DFT results

Calculations on the (100) face of ordered Y₂Si₀.₅Ge₀.₅S in No. 119 (11.3 Å thick film) with DFT (r2SCAN) yield an E_surf of 0.79 J/m².

Calculations on O1 Sr1 in No. 136 with hybrid DFT (HSE06) (remark: doubtful: two programs disagree under PBEsol) yield an E_f of -2.65 eV/atom. Experimentally, O1 Sr1 (Fm-3m) has a formation enthalpy of -603 kJ/mol, or -3.12 eV/atom (298 K).

With r2SCAN+rVV10+SOC, we obtain for neutral antisite lead on the selenium sublattice (site 2 of 2) in Pb7 Se4 Te3 in No. 71 (pure-element reservoirs, 28-atom supercell) (remark: doubtful: it includes the strain energy of another functional's geometry) an E_f of 2.24 eV.

Calculations on Sr4TiCoO8 in Cmmm with ωB97X yield a computed widest DOS gap near the Fermi level E_F of 7.160 eV, a computed energy gap between occupied and unoccupied states of 7.160 eV and a largest atomic spin magnetic moment of 0.987 μB.

With hybrid DFT (HSE06), we obtain for a neutral vacant copper site (site 3 of 3) in Cu3 Pt1 in No. 12 (32-atom host supercell) a DOS within ~0.4 eV of E_F of 0.205 states/eV per atom.

Calculations on a two-dimensional (2D) nanosheet of Ge1 I4 Pb1 in No. 12 (3L) with DFT (LDA) yield an IP of 6.31 eV.

Calculations on As substituting for N in MoN2 in P-6m2 (1 in 36) with DFT (LDA) (remark: doubtful: it includes the strain energy of another functional's geometry) yield a substitutional energy of 4.50 eV.

Calculations on Mg2 Pt1 Sn1 in No. 194 with DFT-PBEsol yield a DOS within ~0.2 eV of E_F of 0.214 states/eV per atom, a shear modulus (VRH average) of 36.96 GPa, a Young's modulus E in the Hill approximation of 97.75 GPa, a C11 of 163.3 GPa, a C12 of 117.6 GPa and a C13 of 26.61 GPa.

Calculations on In1 Ni2 Sb1 Ti1 Zr1 in No. 43 with HSEsol (remark: doubtful: it includes the strain energy of another functional's geometry) yield an E_mix (ref. Ti₂Ni₂InSb and Zr₂Ni₂InSb, both I-42d) of 17.56 meV per atom.

Calculations on kermesite (Sb₂OS₂) with r2SCAN+D3(BJ) yield an atomic volume of 22.1 Å³ per atom. In experiments on Sb2OS2 (P-1), the volume is 21.36 Å³/atom (diffraction).

With r2SCAN+rVV10, we obtain for cadmium on the copper site in Cu2 Ge1 Mn1 S4 in No. 121 (1 of 8 replaced) (remark: doubtful: it includes the strain energy of another functional's geometry) a substitutional energy of 0.53 eV.

With HISS, we obtain for the (110) face of Al1 Co1 Ir1 Pt1 in No. 99 (3.9 Å thick film) a vacuum work function of 4.62 eV.